Computed values

K₃Sr₅Ge₄Ta₄O₂₄ in P4/mmm; DFT (r2SCAN); incompressibility: 184 GPa
KCuZrTe₃ in Cmcm; hybrid DFT (HSE06); theoretical energy band gap: 0.2 eV
ScH₂Br in P2₁/m; DFT (r2SCAN); magnetic moment: 0.0 μB/atom
LiAl₇O₂N₆ in Pbam; hybrid DFT (HSE06); theoretical energy band gap: 5.5 eV
Ti16NbRu15 in Fm-3m; DFT (r2SCAN); crystal density: 8.47 g cm⁻³; energy relative to the most stable decomposition products: 17 meV atom⁻¹; cohesive energy of the solid: 6.27 eV atom⁻¹; D(EF): 0.35 per eV per atom
ordered Cs₀.₅Rb₀.₅ in Pmma; DFT (r2SCAN); magnetic moment: 0.1 μB/atom
Mg₂ZnN₂ in I4/mmm; DFT (r2SCAN); volume: 12 Å³ per atom
Ti4Fe9Ga3 in Pm-3m; DFT (r2SCAN); magnetic moment: 1.1 μB/atom
MgSnSe₃ in Fddd; hybrid DFT (HSE06); theoretical energy band gap: 0.5 eV
La2Rh in R-3m; DFT (r2SCAN) (remark: the magnetic order is undecided); maximum atomic magnetic moment μ_max: 0.04 Bohr magnetons; spontaneous magnetization: 0.05 T; Fermi-level spin polarization magnitude: 2 %
Tl₂Pd₃S₄ in Fmmm; DFT (r2SCAN); magnetic moment: 0.0 μB/atom
SrHg₄O₅ in I4/m; DFT (r2SCAN); magnetic moment: 0.0 μB/atom
Ba₃Si₂O₅Br₄ in P42₁2, site: Ba1; an estimate of Ce³⁺'s light (PBEsol ΔSCF and a learned potential's force constants, scaled to measurement) (remark: in a strongly distorted host); estimated Eem (Ce³⁺, 5d→4f): 3.25 eV
ScMg₂Ni in Pmmm; DFT (r2SCAN); magnetic moment: 0.0 μB/atom
Zn2(NH2)F3 in Cmcm; r2SCAN+rVV10; STH binding energy: 0.94 eV; hole polaron level above the VBM: 2.24 eV
Bi₃B₄Br₅ in P1, (111̄)-oriented surface; r2SCAN+rVV10 (remark: perhaps lowered by a distortion); surface energy γ: 0.3 J m-2
Ba₄Nb₁₂O₁₉ in Cmmm; DFT (r2SCAN); ΔHf: -2.7 eV atom⁻¹
Zr₃As₂N₂ in P3̄m1; DFT-PBEsol; shear modulus: 64 GPa; E: 169 GPa
MnTa₂F₁₂ in R3̄; r2SCAN+U+rVV10; crystal density: 5.30 g cm⁻³; energy relative to the most stable decomposition products: -39 meV atom⁻¹
CsSi in P42/nmc; r2SCAN+rVV10; theoretical energy band gap: 1.9 eV
LiAl₃SiB₂O₁₀ in Pc; DFT (r2SCAN); ΔHf: -3.0 eV atom⁻¹
ZnInGaSnAs2P2 in P-421m; r2SCAN+rVV10; hydrogenic donor binding energy: 4.7 meV; effective Bohr radius of a hydrogenic donor: 113.4 Å; static relative permittivity εr screening a point charge: 13.6
Ca₂WO₅ in P2₁/c; py-sc-fermi, on r2SCAN's energies with HSE06's band edges (remark: or more); log₁₀ ND (dissolved donors, cm⁻³): 21.4
GeMoO₄ in P2₁/c, (110)-oriented surface; r2SCAN+U; surface energy γ: 1.4 J m-2